Calculated properties

ordered Zr$_{0.5}$Ti$_{1.5}$NbSb in I4mm by GGA-PBEsol => calculated electronic band gap 0.00 eV
Na2Li2SrP2 in R-3m, (11-20) surface, 11.1 Å film by SCAN+rVV10 => calculated electronic band gap 1.29 eV
RbNa$_{2}$AuO$_{2}$ in Pnnm by r²SCAN => calculated electronic band gap 2.62 eV
AgCd$_{2}$AlO$_{4}$ in I-42m by HSE12s => calculated electronic band gap 1.68 eV
(010)-oriented Pb$_{3}$S$_{2}$Se surface in C2/c, 12.7 Å thin film by sX-LDA => calculated electronic band gap 1.34 eV
(010)-oriented RbBr$_{2}$Cl surface in Cm, 10.2 Å thin film by r²SCAN => calculated electronic band gap 2.27 eV
(11-20)-oriented RuCo$_{3}$ surface in P-6m2, 3.8 Å thin film by GGA-PBEsol => calculated electronic band gap 0.00 eV
(001)-oriented orthorhombic PtSi surface in Pnma, 5.9 Å thin film by r²SCAN => calculated electronic band gap 0.00 eV; vs experiment: bulk PtSi (B31, Pnma): band gap = 0 eV (a metal, no gap)
(110)-oriented CoPt$_{3}$ surface in Pmmm, 8.8 Å thin film by HSE => calculated electronic band gap 0.00 eV
LiZnCl3 in Cmc21, sheet, 2 layers by GLLB-SC => calculated electronic band gap 7.47 eV
(100)-oriented LaNiCuAl$_{2}$ surface in P4/nmm, 10.6 Å thin film by rMS-RPBEl => calculated electronic band gap 0.00 eV
Ca$_{2}$AuGa in Amm2 by HSE => calculated electronic band gap 0.00 eV
Pd4Ag in Immm, (001) surface, 6.9 Å film by r²SCAN => calculated electronic band gap 0.00 eV
(11-20)-oriented BaZrO$_{3}$ surface in R-3c, 8.9 Å thin film by HSE => calculated electronic band gap 5.02 eV; vs experiment: bulk BaZrO3 (Pm-3m): band gap = 5.02 eV (powder, diffuse reflectance)
ordered LaZn$_{2}$In$_{0.5}$Ga$_{0.5}$ in Pmm2 by r²SCAN => calculated electronic band gap 0.00 eV
NaOsF6 in C2 by HSE => calculated electronic band gap 3.58 eV
BrI in Cmcm by HSE06+D3(BJ) => calculated electronic band gap 1.91 eV
ordered Ba$_{0.5}$Sr$_{1.5}$HfSe$_{4}$ in Pm by evGW@r2SCAN => calculated electronic band gap 3.58 eV
rhombohedral Bi2Te3 in R-3m by r2SCAN+rVV10 => calculated electronic band gap 0.67 eV; vs experiment: band gap = 0.15 eV (tellurobismuthite)
Ti$_{5}$Rh$_{4}$Pd in P4/mmm by GGA-PBEsol => calculated electronic band gap 0.00 eV
(110)-oriented Zn$_{2}$CdS$_{3}$ surface in Cmc2$_{1}$, 5.8 Å thin film by HSE06@PBE => calculated electronic band gap 3.39 eV
Ni$_{10}$InSn$_{5}$ in Immm by GGA-PBEsol => calculated electronic band gap 0.00 eV
Zn2SiO4 in I-42d by DD-PBE0 => calculated electronic band gap 5.80 eV; vs experiment: Zn2SiO4 (willemite, R-3): band gap = 5.4 eV
TaCo$_{6}$Si$_{6}$ in P6/mmm by HISS => calculated electronic band gap 0.00 eV
(100)-oriented Nb$_{2}$Se surface in C2/m, 6.9 Å thin film by HSE => calculated electronic band gap 0.00 eV
(100)-oriented LaZn$_{2}$GaGe surface in Imm2, 8.5 Å thin film by GGA-PBEsol => calculated electronic band gap 0.00 eV
CoPt2Cu in P4/mmm, (110) surface, 7.6 Å film by HSE => calculated electronic band gap 0.00 eV
(110)-oriented IrNi$_{3}$CuAl$_{5}$ surface in P4mm, 8.2 Å thin film by HISS => calculated electronic band gap 0.00 eV
Ta6SnAu in Pm-3 by HSEsol => calculated electronic band gap 0.00 eV
CuFeSb, (100)-oriented film, t ≈ 8 Å, outermost Cu atoms replaced with Mn by HSE => calculated electronic band gap 0.00 eV
Ta8W in I4/mmm, (100) surface, 4.9 Å film by HSE => calculated electronic band gap 0.00 eV
(100)-oriented Zr$_{2}$In surface in C2/m, 11.5 Å thin film by GGA-PBEsol => calculated electronic band gap 0.00 eV